Computed values

CsTmO2 (R-3m) was studied in LDA (VWN), where its net magnetization equals 0.50 μ_B/atom.

Within r2SCAN meta-GGA, Ni₂VHfGe₂ (Pmm2) (periodic 1/1 multilayer) is found to have a net magnetization of 0.32 μ_B/atom.

Co₂FeMnSi₂ (Pmc2₁) (periodic 1/1 multilayer) was studied in r2SCAN meta-GGA, where its net magnetization equals 1.12 μ_B/atom.

FeCrGe₂ (Fm3̄m) was studied in MS-PBEl (remark: doubtful), where its net magnetization equals 0.52 μ_B/atom.

Ni₃PtCo₂ (Amm2) was studied in r2SCAN meta-GGA, where its net magnetization equals 1.05 μ_B/atom.

Within r2SCAN meta-GGA, Rh₂MnYLa (Pmmn) (periodic 2/2 multilayer) is found to have a net magnetization of 0.86 μ_B/atom.

GdLuTi4Ir4 (P4/mmm) (1 + 1 superlattice) was studied in r2SCAN meta-GGA, where its net magnetization equals 0.82 μ_B/atom.

Within MS2, Heusler Ru₂VSi (remark: not the ground state) is found to have a net magnetization of 0.25 μ_B/atom.

Within r2SCAN meta-GGA, Ce2AgAuGe2 (P3m1) (1 + 1 superlattice) is found to have a net magnetization of 0.33 μ_B/atom.

NdReGe (P4/nmm) was studied in TM, where its net magnetization equals 1.09 μ_B/atom.

Pt₂FeW (P4/mmm) was studied in LDA+SOC, where its net magnetization equals 0.79 μ_B/atom.

IrSrO₃ (Cmcm) was studied in DFT-LDA, where its net magnetization equals 0.00 μ_B/atom.

Within TM, PtNiCo₂La₂ (Pmma) (periodic 1/1 multilayer) is found to have a net magnetization of 0.20 μ_B/atom.

Within r2SCAN meta-GGA, Ni₂Fe₂V (C2/m) (remark: not the ground state; doubtful) is found to have a net magnetization of 0.93 μ_B/atom.

A sheet of MnSeTe (parallel-stacked bilayer, Se on top of Te) was studied in DFT (PBEsol), where its net magnetization equals 0.98 μ_B/atom.

GaNiPdPt (Pmmm) was studied in r2SCAN meta-GGA, where its net magnetization equals 0.21 μ_B/atom.

Within DFT-LDA, Cu₃NiPt₂Pd₂ (P4mm) (periodic 1/1 multilayer) is found to have a net magnetization of 0.16 μ_B/atom.

TiHfCl₆ (P3̄1m) was studied in r2SCAN+D3(BJ) (remark: doubtful: the k-mesh, or the interpolation on it, may be too coarse), where its net magnetization equals 0.07 μ_B/atom.

Within rev-vdW-DF2, SmOBr (P4/nmm) is found to have a net magnetization of 1.67 μ_B/atom.

Within MGGAC, AlCo₄Mn₂Ge (P4/nmm) (periodic 2/2 multilayer) is found to have a net magnetization of 1.14 μ_B/atom.

Within MS2, AuAgTi₂ (Pmm2) (periodic 1/1 multilayer) is found to have a net magnetization of 0.60 μ_B/atom.

Within rSCAN, PdPtFe₂SiGe (P4mm) (periodic 1/1 multilayer) is found to have a net magnetization of 0.66 μ_B/atom.

Within HSE06 hybrid DFT, Pt₄NiRu (Amm2) is found to have a net magnetization of 0.76 μ_B/atom.

Within DFT (PBEsol), TbCsS₂ (R3̄m) is found to have a net magnetization of 1.50 μ_B/atom.

Within DFT (PBEsol), Fe2MnPt (P-6m2) is found to have a net magnetization of 2.22 μ_B/atom.

Bi₂CuFe₃Sb₂Te₄ (P1) (periodic 2/2 multilayer) was studied in HSE06 hybrid DFT (remark: not the ground state), where its net magnetization equals 0.75 μ_B/atom.

HfCo4Zn (F-43m) was studied in DFT-LDA (remark: doubtful), where its net magnetization equals 0.43 μ_B/atom.

A sheet of FeCl2 (two layers, turned 180°, Cl over Cl) was studied in DFT-LDA, where its net magnetization equals 1.33 μ_B/atom.

Co₂Ir₄FeMn (Pmmm) (periodic 1/1 multilayer) was studied in r2SCAN+rVV10, where its net magnetization equals 0.99 μ_B/atom.

CrTiLi₂Se₄ (P2/m) was studied in LAK, where its net magnetization equals 0.50 μ_B/atom.

Al₃Ni₂CoPtRu (R3m) (periodic 1/1 multilayer) was studied in DFT-LDA, where its net magnetization equals 0.20 μ_B/atom.

Heusler Co₂FeGe (Fm3̄m) was studied in TM, where its net magnetization equals 1.47 μ_B/atom. Experimentally, it has a saturation moment per atom of 1.385 μB (full-Heusler).